Calculated properties

With GGA-PBEsol, we obtain for CoAl (space group No. 166) an elastic constant C44 of 113.4 GPa, a Poisson's ratio (Hill average) of 0.234, a longitudinal speed of sound in a polycrystal of 7.556 km/s, a transverse speed of sound in a polycrystal of 4.452 km/s and an elastic Debye temperature of 655.7 K. In experiments on CoAl (Pm-3m), the Debye temperature is 630 K (calorimetric, adiabatic low-temperature calorimetry). Calculations on HfTaCu2 (space group No. 187) with PET-OMAD-S (machine-learned potential) yield an elastic constant C44 of 38.23 GPa, a Poisson's ratio (Hill average) of 0.427, a longitudinal speed of sound in a polycrystal of 3.590 km/s, a transverse speed of sound in a polycrystal of 1.283 km/s and an elastic Debye temperature of 172.9 K. Calculations on HgCdS2 (space group P3m1) with PET-MAD-S 1.6 (machine-learned potential) yield an elastic constant C44 of 10.98 GPa, a Poisson's ratio (Hill average) of 0.390, a longitudinal speed of sound in a polycrystal of 3.528 km/s, a transverse speed of sound in a polycrystal of 1.499 km/s and an elastic Debye temperature of 170.8 K. With r²SCAN, we obtain for Au an elastic constant C44 of 26.14 GPa, a Drude plasma energy (mean over directions) of 9.129 eV, a resistivity times mean free path, ρλ (mean over directions) of 8.536 10⁻¹⁶ Ω m², a Poisson's ratio (Hill average) of 0.443, a longitudinal speed of sound in a polycrystal of 3.097 km/s and a transverse speed of sound in a polycrystal of 0.992 km/s. Measurements on Au (Fm-3m) find a C44 of 42 GPa (fcc, 298 K), a plasma energy of 9 eV (Drude, interband term separate), a Poisson's ratio of 0.42 (hard drawn), a longitudinal speed of sound of 3200 m/s, or 3.2 km/s (298 K, approximate typical value) and a transverse speed of sound of 1.2 km/s (approximate). Calculations on AgAl (space group No. 141) with PET-OMAD-S (machine-learned potential) yield an elastic constant C44 of 13.53 GPa, a Poisson's ratio (Hill average) of 0.403, a longitudinal speed of sound in a polycrystal of 4.261 km/s, a transverse speed of sound in a polycrystal of 1.716 km/s and an elastic Debye temperature of 229.0 K. With PET-OMAD-S (machine-learned potential), we obtain for SnSi5 (space group I-4m2) an elastic constant C44 of 45.69 GPa, a Poisson's ratio (Hill average) of 0.288, a Vickers hardness (empirical estimate) of 5.711 GPa, a longitudinal speed of sound in a polycrystal of 6.253 km/s, a transverse speed of sound in a polycrystal of 3.414 km/s and an elastic Debye temperature of 403.9 K. With PET-OMAD-S (machine-learned potential), we obtain for ordered Ga0.25Al0.75N (space group No. 115) an elastic constant C44 of 157.9 GPa, a Poisson's ratio (Hill average) of 0.258, a Vickers hardness (empirical estimate) of 16.71 GPa, a longitudinal speed of sound in a polycrystal of 9.199 km/s, a transverse speed of sound in a polycrystal of 5.257 km/s and an elastic Debye temperature of 788.9 K. With GGA-PBEsol, we obtain for ZrIr3 (space group No. 221) (on the lattice of TiIr3) an elastic constant C44 of 291.8 GPa, a Poisson's ratio (Hill average) of 0.284, a longitudinal speed of sound in a polycrystal of 6.024 km/s, a transverse speed of sound in a polycrystal of 3.308 km/s and an elastic Debye temperature of 454.5 K.